First-principles data

CsLuZnF6 (space group #149) was studied in MGGAC, where its calculated smallest direct gap equals 6.303 eV.
NS2 (space group P42nm) was studied in HSEsol, where its calculated smallest direct gap equals 2.279 eV.
Within M06-2X, C2Cl4N3P (space group #63) (+1% biaxial strain in the (001) plane, other dimensions held) is found to have a calculated smallest direct gap of 7.616 eV.
Within r²SCAN, Li3AcBi2 (space group #164) is found to have a calculated smallest direct gap of 1.083 eV.
Ba2ZnSeO6 (space group #225) (+1.2% uniaxial strain along [001]) was studied in HSE, where its calculated smallest direct gap equals 1.372 eV, its energy relative to the unstrained cell equals 0.307 meV/atom and its uniaxial stress, positive in tension equals 0.741 GPa.
GaAl2PAs2 (space group #44) (-2% biaxial strain in the (100) plane) was studied in GW (G₀W₀@PBEsol), where its calculated smallest direct gap equals 2.300 eV.
Within HSE12s, CsNa2As (space group #160) is found to have a calculated smallest direct gap of 0.511 eV.
Within HSE, W4S2Te3Se3 (space group #6) is found to have a calculated smallest direct gap of 1.535 eV.
Within B1WC, Mg2Cd2SSe2Te (space group #38) is found to have a calculated smallest direct gap of 1.915 eV.
Cu3PSSe3 (space group #8) was studied in MN15 (remark: doubtful), where its calculated smallest direct gap equals 3.555 eV.
BaCuTeF (space group #129) (on the lattice of BaCuSeF) was studied in PBE0, where its calculated smallest direct gap equals 2.417 eV. As measured, unstrained BaCuTeF (P4/nmm) has a band gap of 2.3 eV (298 K, bulk).
PbS2 (space group P63mc) was studied in HSE, where its calculated smallest direct gap equals 0.999 eV.
Zn2Ga3AlO8 (space group R-3m) (+3.6% shear strain between [1-100] and [0001]) was studied in GGA-PBEsol, where its calculated smallest direct gap equals 2.852 eV.
Ir2Sn2SeS (space group #7) (+2.4% biaxial strain in the (010) plane) was studied in HSE, where its calculated smallest direct gap equals 1.271 eV, its hole mass (harmonic mean over directions) equals 0.312 m_e, its energy relative to the unstrained cell equals 19.49 meV/atom and its mean in-plane stress, positive in tension equals 6.478 GPa.
Hg2Mg3SSe4 (space group #160) (+2.4% uniaxial strain along [0001]) was studied in HSEsol, where its calculated smallest direct gap equals 0.876 eV.
Hf2TiS6 (space group #12) was studied in r²SCAN+D3(BJ), where its calculated smallest direct gap equals 0.750 eV.
C6H17AsN2O5 (space group #2) was studied in PBEsol+D3(BJ), where its calculated smallest direct gap equals 3.916 eV.
GaBN2 (space group #187) (at 3 GPa) was studied in GW (G₀W₀@r²SCAN), where its calculated smallest direct gap equals 3.174 eV.
Within DD-r²SCANH, CH7N7O4 (space group #7) (at 3 GPa) is found to have a calculated smallest direct gap of 5.368 eV.
Sr2CaI6 (space group #12) was studied in HSE06+D3, where its calculated smallest direct gap equals 4.891 eV.
Within HSE, Zn3P2O8 (space group P-1) is found to have a calculated smallest direct gap of 5.478 eV, a shear modulus (Hill average) of 40.16 GPa, a Young's modulus (Hill average) of 102.9 GPa, a Poisson's ratio (Hill average) of 0.281, a longitudinal speed of sound in a polycrystal of 5.529 km/s and a transverse speed of sound in a polycrystal of 3.050 km/s.
Within HSE06+D3(BJ), C10H10Fe (space group #14) (at 4 GPa) is found to have a calculated smallest direct gap of 4.995 eV.
Within HSE06+D3(BJ), In2GaSe2S (space group #156) (+2.4% shear strain between [1-100] and [0001]) is found to have a calculated smallest direct gap of 1.366 eV.
Within HSE06+D3, C7H5N3S6 (space group P-1) is found to have a calculated smallest direct gap of 1.291 eV and a hole mass (harmonic mean over directions) of 1.629 m_e.
Within PBE0, BaBe2ZnB2O6F2 (space group #147) (at 4 GPa) is found to have a calculated smallest direct gap of 8.463 eV.
Within HSE, Ge5H10N2Te2 (space group #15) (at 6 GPa) is found to have a calculated smallest direct gap of 2.702 eV.
Within DD-RSH-CAM, C2H8MgN2O4Te2 (space group #14) (at 8 GPa) is found to have a calculated smallest direct gap of 3.913 eV.
Within PBE0@PBE, Li4NCl (space group #166) (+3% biaxial strain in the (10-10) plane, other dimensions held) is found to have a calculated smallest direct gap of 3.545 eV.
BaSrCa2Se8 (space group P422) (on the lattice of BaSrCa2Te8) was studied in HSE, where its calculated smallest direct gap equals 2.209 eV and its hole mass (harmonic mean over directions) equals 0.548 m_e.
Within HSE, eta-UO3 is found to have a calculated smallest direct gap of 4.079 eV. In the lab, UO3 (P21) shows a band gap of 2.17 eV (experimental value quoted from Idriss).
Within HSE, Sr2ZnPBi (space group Cmc21) (at 2 GPa) is found to have a calculated smallest direct gap of 0.366 eV.
Within r²SCAN, TiSn3S6Se2 (space group #166) is found to have a calculated smallest direct gap of 0.744 eV.